Calculated properties

Task: estimate the DFT-LDA result for NaMg2AlSe2S2 in Fmm2, No. 42 (remark: doubtful).
Answer: harmonic average of the effective mass of holes over crystal directions 1.586 m_e

Q: What does r2SCAN meta-GGA give for In5NP2As2 in Cm, No. 8?
A: The calculated ε(lowest unoccupied) − ε(highest occupied) is 0.000 eV.

Task: estimate the DD-r²SCANH result for a neutral europium vacancy in EuCl2 in Pnma, No. 62 (24 atoms/cell).
Answer: net μ_spin per cell 47 Bohr magnetons and maximum local spin moment 6.744 Bohr magnetons

Q: What does r²SCAN+D3(BJ) give for a neutral O interstitial in Zr4SnPN2 in P-6m2 (32-atom cell)?
A: The density of states N(E) averaged over approximately E_F ± 0.4 eV is 0.329 states/eV per atom.

Task: estimate the HSE06 hybrid DFT result for a (1 1 0)-oriented surface of B4CO4 in I-4, No. 82 (12.1 Å thick film).
Answer: electron affinity (EA) 2.25 eV

Task: estimate the PET-OMat-S (machine-learned potential) result for ordered Zr0.5Ti0.5Si2 in Pmma, No. 51.
Answer: E_form -0.59 eV/atom

Task: estimate the r2SCAN meta-GGA result for a neutral oxygen vacancy in Sr2Sb2O2S3 in C2/m, No. 12 (27 atoms/cell).
Answer: calculated largest spacing between adjacent energy levels near the Fermi level 1.101 eV and calculated ε(lowest unoccupied) − ε(highest occupied) 1.101 eV
In experiments on undoped Sr2Sb2O2S3 (P21/c), the band gap is 2.44 eV (powder, diffuse reflectance).

Q: What does HSE06 hybrid DFT give for W substituting for Mo (site 2 of 2) in V5Mo3 in P4/mmm (1 in 12)?
A: The density of states N(E) averaged over approximately E_F ± 0.4 eV is 0.888 states/eV per atom.

Q: What does HSE06 hybrid DFT give for a substitutional cobalt impurity at the palladium site in L12 PdCu3 (1 out of 8) (remark: doubtful)?
A: The net μ_spin per cell is 2.009 Bohr magnetons.

Q: What does HISS+SOC give for a (11-20)-oriented surface of Pb3SnS3Se in R3m, No. 160 (10.4 Å thick film) (remark: doubtful: the cell's symmetry or starting geometry may have kept it from a lower structure)?
A: The electron affinity (EA) is 3.91 eV.

Q: What does r2SCAN meta-GGA give for Y2TaNbN4O2 in Pm, No. 6?
A: The E_form is -2.16 eV/atom.

Q: What does DD-r²SCANH give for Ba2CaF6 in Immm, No. 71?
A: The calculated largest spacing between adjacent energy levels near the Fermi level is 11.67 eV and the calculated ε(lowest unoccupied) − ε(highest occupied) is 11.67 eV.